Simulation summary

Task: estimate the AM05 result for In<sub>Cd</sub> in trigonal CdHgSeTe in P3m1, No. 156 (site fraction 1/9) (remark: doubtful: it includes the strain energy of another functional's geometry).
Answer: energy of substitution 0.2 eV

Task: estimate the DFT (PBE) result for trigonal SrCa<sub>2</sub>Hg<sub>3</sub> intermetallic in P-3m1, No. 164 (remark: doubtful: it includes the strain energy of another functional's geometry).
Answer: ΔE<sub>f</sub> -0.5 eV per atom

Q: What does DFT (PBE) give for Sc8AlGaN10 in P-1?
A: The CBM effective mass is 0.29 mₑ.

Task: estimate the DFT (PBEsol) result for the (100) facet of C54 TiGe<sub>2</sub> (6.3 Å thick film).
Answer: E<sub>vac</sub> − E<sub>F</sub> 4.1 eV

Q: What does DFT (PBE) give for the (10-10) facet of trigonal Al<sub>6</sub>C<sub>3</sub>SeS<sub>2</sub> in P31m, No. 157 (15.5 Å thick film)?
A: The ionization potential is 4.7 eV.

Q: What does PBE+D3(BJ) give for the (0001) facet of hexagonal Li<sub>3</sub>Bi intermetallic in P6<sub>3</sub>/mmc, No. 194 (4.2 Å thick film)?
A: The γ<sub>surf</sub> is 0.6 J m⁻².

Task: estimate the HSE06+D3(BJ) result for HInO2 in Pmn21.
Answer: calculated widest DOS gap near the Fermi level E<sub>F</sub> 3.258 eV and calculated HOMO-LUMO energy gap ΔE<sub>HL</sub> 3.258 eV
When it is measured, the optical gap is 3.7 eV (at an unstated temperature, by diffuse reflectance, on a powder).

Task: estimate the DFT (PBEsol) result for tetragonal Ca<sub>2</sub>AsH in P4/mmm, No. 123.
Answer: unit-cell edge length a 4.708 angstrom and unit-cell edge length c 3.845 angstrom

Task: estimate the rigid-ion Morse (force field) result for monoclinic SnGeSi<sub>4</sub>O<sub>12</sub> in C2, No. 5.
Answer: compression modulus 30 GPa

Q: What does rev-vdW-DF2 give for a two-dimensional crystal of tetragonal Fe<sub>2</sub>SSe in P4mm, No. 99 (number of layers: 2) (remark: doubtful)?
A: The E<sub>vac</sub> − E<sub>F</sub> is 5.0 eV.

Task: estimate the DFT (PBEsol) result for P<sub>S</sub> (site 2 of 3) in a sheet of Mo<sub>2</sub>S<sub>3</sub>Se (doped with 8.33% phosphorus) (remark: doubtful: the moment doesn't fit the electron count, so bands are partly filled on this k-mesh).
Answer: net spin magnetization integrated over the cell 0.595 Bohr magnetons and highest spin magnetic moment among all atomic sites 0.071 Bohr magnetons

Task: estimate the DFT (PBEsol) result for Li<sub>Ga</sub><sup>0</sup> in trigonal lithium gallium sulfide (LiGaS<sub>2</sub>) in P3m1, No. 156 (36-atom simulation cell, with respect to the elemental phases).
Answer: energy of formation 0.8 eV